{"compound": "HfNbTe", "space_group": "P4/nmm, #129", "method": "r2SCAN+D4", "ΔHf [eV/atom]": -0.55}
{"compound": "RbNbCl3", "space_group": "P-6m2", "method": "r2SCAN+rVV10", "net magnetic moment μ [μ_B/atom]": 0.00}
{"compound": "Zr₃Al₃C₅", "space_group": "P6̄m2, #187", "method": "r²SCAN", "shear modulus [GPa]": 159, "tensile modulus [GPa]": 379, "measured": "Zr3Al3C5 (P63/mmc): shear modulus 157 GPa (ceramic), Young's modulus 374 GPa (ceramic)"}
{"compound": "K2MnTe2", "space_group": "I-42d", "method": "r2SCAN+rVV10", "density ρ [g/cm^3]": 3.73, "ΔE vs. competing phases [meV/atom]": 55, "cohesive energy (E_coh) [eV/atom]": 3.08}
{"compound": "NbPS", "space_group": "Immm, #71", "method": "the learned potential PET-MAD, at its own relaxed structure and not DFT's", "MLIP-relaxed volume [A^3/atom]": 16.29, "ML-potential energy of formation for structures optimised with the same potential [eV/atom]": -0.953, "energy relative to competing phases from a machine-learning potential at its own optimized geometries [meV/atom]": 44, "measured": "volume 16.08 Å³/atom (diffraction)"}
{"compound": "Sr₅Cr₄O₉", "space_group": "I4̄m2, #119", "method": "r²SCAN", "net magnetic moment μ [μ_B/atom]": 0.00}
{"compound": "LiLaP₂", "space_group": "P2₁/m, #11", "method": "HSE06", "computed min. direct gap [eV]": 1.02}
{"compound": "SrY₂Te₄", "space_group": "P2/m, #10", "method": "r2SCAN+rVV10", "ΔHf [eV/atom]": -1.77}
{"compound": "Ba2Cd2Bi2Te", "space_group": "R-3m", "method": "PBE", "density ρ [g/cm^3]": 6.52, "cohesive energy (E_coh) [eV/atom]": 2.65, "N(EF) [per eV per atom]": 0.05}
{"compound": "elpasolite K₂LiScF₆", "method": "HSE06", "computed min. direct gap [eV]": 9.49}
{"compound": "Gd₂CuAgGe₂", "space_group": "Pmn2₁, #31", "method": "r²SCAN", "compression modulus [GPa]": 87}
{"compound": "CsBaBr₃", "space_group": "R3c, #161", "method": "r2SCAN+rVV10", "net magnetic moment μ [μ_B/atom]": 0.00}